Calculated properties

Q: What does HSE06 hybrid DFT give for MnIn2S2Se2 (space group P1)?
A: The ρ_calc is 4.411 g/cm3, the mean nearest-neighbour (NN) spacing is 2.492 Å, the lattice parameter along the a axis is 5.748 Å, the length of lattice vector b is 5.795 Å, the c is 6.981 Å and the mean In-site bond distance (CN = 4) is 2.538 Å.

Q: What does r2SCAN meta-GGA give for PdAu (space group P-3m1, #164)?
A: The ρ_calc is 15.46 g/cm3, the mean nearest-neighbour (NN) spacing is 2.805 Å, the lattice parameter along the a axis is 2.824 Å, the c is 9.435 Å and the mean Pd-site bond distance (CN = 12) is 2.821 Å.

Task: estimate the r2SCAN+rVV10 result for PbBrCl (lead bromochloride) (space group P2_1/m, #11).
Answer: ρ_calc 5.820 g/cm3, mean nearest-neighbour (NN) spacing 2.947 Å and average distance between Cl and its 3 nearest neighbours 2.992 Å

In experiments on Cu4Si (phase not stated), the density is 7.53 g/cm³.
Q: What does r2SCAN meta-GGA give for Cu4Si (space group I-42m, #121)?
A: The ρ_calc is 7.148 g/cm3, the mean nearest-neighbour (NN) spacing is 2.282 Å, the lattice parameter along the a axis is 4.976 Å, the c is 5.298 Å and the mean Cu-site bond distance (CN = 2) is 2.294 Å.

Q: What does r2SCAN meta-GGA give for In4NSb3 (space group Amm2, #38)?
A: The ρ_calc is 5.926 g/cm3, the mean nearest-neighbour (NN) spacing is 2.503 Å, the lattice parameter along the a axis is 4.325 Å, the length of lattice vector b is 8.801 Å, the c is 12.34 Å and the mean Sb-site bond distance (CN = 4) is 2.826 Å.

Task: estimate the r2SCAN meta-GGA result for Mo3In (space group Cmmm).
Answer: ρ_calc 9.900 g/cm3, mean nearest-neighbour (NN) spacing 2.707 Å, lattice parameter along the a axis 3.226 Å, length of lattice vector b 4.623 Å, c 9.058 Å and mean Mo-site bond distance (CN = 14) 2.966 Å

Q: What does r2SCAN meta-GGA give for Ca3AlAsO3 (space group P6_3/mmc, #194)?
A: The ρ_calc is 2.857 g/cm3, the mean nearest-neighbour (NN) spacing is 2.113 Å, the lattice parameter along the a axis is 5.543 Å, the c is 11.80 Å and the mean Al-site bond distance (CN = 3) is 1.664 Å.

Q: What does r2SCAN meta-GGA give for MgCdZn2Te4 (space group R3m, #160)?
A: The ρ_calc is 5.131 g/cm3, the mean nearest-neighbour (NN) spacing is 2.706 Å, the lattice parameter along the a axis is 4.451 Å, the c is 44.02 Å and the mean Te-site bond distance (CN = 4) is 2.736 Å.

Q: What does r2SCAN meta-GGA give for Pb4S6SeTe (space group R3m, #160)?
A: The ρ_calc is 5.634 g/cm3, the mean nearest-neighbour (NN) spacing is 2.586 Å, the lattice parameter along the a axis is 7.642 Å, the c is 21.46 Å and the mean Pb-site bond distance (CN = 6) is 2.996 Å.

Task: estimate the r2SCAN+D3(BJ) result for ordered Hf0.75Zr0.25S2 (space group Pm, #6).
Answer: ρ_calc 5.384 g/cm3, mean nearest-neighbour (NN) spacing 2.542 Å, lattice parameter along the a axis 6.307 Å, length of lattice vector b 3.642 Å, c 12.04 Å and lattice angle β of the conventional cell 100.1 deg

Experiment gives TlBr (Fm-3m) a = 6.56 Å (film). Experiment gives TlBr (cubic, Pm-3m) a density of 7.557 g/cm³ (290.3 K).
Q: What does r2SCAN meta-GGA give for rock-salt thallium bromide?
A: The ρ_calc is 6.322 g/cm3, the mean nearest-neighbour (NN) spacing is 3.342 Å, the lattice parameter along the a axis is 6.684 Å and the mean Br-site bond distance (CN = 6) is 3.342 Å.

Q: What does r2SCAN meta-GGA give for Y2TiInN (space group P4/mmm, #123)?
A: The ρ_calc is 5.869 g/cm3, the mean nearest-neighbour (NN) spacing is 2.456 Å, the lattice parameter along the a axis is 4.920 Å, the c is 4.144 Å and the mean Ti-site bond distance (CN = 2) is 2.072 Å.

Task: estimate the HSE06 hybrid DFT result for KGaTe2 (space group I4/mcm).
Answer: ρ_calc 4.598 g/cm3, mean nearest-neighbour (NN) spacing 2.867 Å, lattice parameter along the a axis 8.661 Å, c 7.011 Å and mean Te-site bond distance (CN = 2) 2.655 Å

Q: What does r2SCAN meta-GGA give for YPtAu2 (space group P4/mmm)?
A: The ρ_calc is 14.81 g/cm3, the mean nearest-neighbour (NN) spacing is 2.941 Å, the lattice parameter along the a axis is 4.160 Å, the c is 4.392 Å and the mean Pt-site bond distance (CN = 12) is 2.997 Å.

Q: What does r2SCAN meta-GGA give for La4PdAg3 (space group P4/mmm, #123)?
A: The ρ_calc is 7.585 g/cm3, the mean nearest-neighbour (NN) spacing is 3.244 Å, the lattice parameter along the a axis is 3.762 Å, the c is 15.24 Å and the average first-shell bond length around the La site is 3.402 Å.

Q: What does r2SCAN meta-GGA give for BeCd3Se4 (space group P-43m, #215)?
A: The ρ_calc is 5.401 g/cm3, the mean nearest-neighbour (NN) spacing is 2.418 Å, the lattice parameter along the a axis is 5.883 Å and the average distance between Cd and its 4 nearest neighbours is 2.648 Å.

Task: estimate the r2SCAN+rVV10 result for Pd2Sn2SeS5 (space group Cm).
Answer: ρ_calc 4.790 g/cm3, mean nearest-neighbour (NN) spacing 2.384 Å, lattice parameter along the a axis 14.80 Å, length of lattice vector b 3.619 Å, c 9.395 Å and lattice angle β of the conventional cell 108.2 deg

Q: What does r2SCAN meta-GGA give for Sr2HfSe4 (space group I4/mmm, #139)?
A: The ρ_calc is 5.390 g/cm3, the mean nearest-neighbour (NN) spacing is 2.714 Å, the lattice parameter along the a axis is 5.120 Å, the c is 15.74 Å and the mean Sr-site bond distance (CN = 9) is 3.457 Å.

As measured, unstrained MgO (periclase, Fm-3m) has a density of 3.56 g/cm³ (listed as specific gravity).
Q: What does r2SCAN meta-GGA give for rock-salt magnesium oxide (-0.8% uniaxial deformation along [110])?
A: The ρ_calc is 3.621 g/cm3, the mean nearest-neighbour (NN) spacing is 2.094 Å, the shortest O–X distance (X in the first shell) is 2.094 Å, the largest O–ligand distance in the first coordination shell is 2.107 Å and the mean ε_trans is 0.138 %.

Q: What does r2SCAN meta-GGA give for YHfRuAg (space group P4mm)?
A: The ρ_calc is 9.875 g/cm3, the mean nearest-neighbour (NN) spacing is 2.866 Å, the lattice parameter along the a axis is 3.317 Å, the c is 7.279 Å and the mean Hf-site bond distance (CN = 13) is 3.029 Å.

Q: What does r2SCAN meta-GGA give for PtB2 (platinum diboride) (space group Pmmn, #59) (remark: doubtful)?
A: The ρ_calc is 12.02 g/cm3.

Q: What does DFT (PBEsol) give for ordered W0.75Mo0.25 (space group Immm, #71)?
A: The ρ_calc is 17.23 g/cm3, the mean nearest-neighbour (NN) spacing is 2.726 Å, the lattice parameter along the a axis is 3.146 Å, the length of lattice vector b is 4.452 Å, the c is 8.909 Å and the mean W-site bond distance (CN = 8) is 2.726 Å.

Task: estimate the r2SCAN meta-GGA result for TaHfMo4 (space group P-3m1, #164).
Answer: ρ_calc 12.29 g/cm3, mean nearest-neighbour (NN) spacing 2.745 Å, lattice parameter along the a axis 4.479 Å, c 5.782 Å and mean Hf-site bond distance (CN = 8) 2.812 Å

Task: estimate the r2SCAN meta-GGA result for Zr4NiCu3 (space group P4/mmm).
Answer: ρ_calc 7.505 g/cm3, mean nearest-neighbour (NN) spacing 2.797 Å, lattice parameter along the a axis 3.250 Å, c 12.87 Å and average first-shell bond length around the Zr site 2.920 Å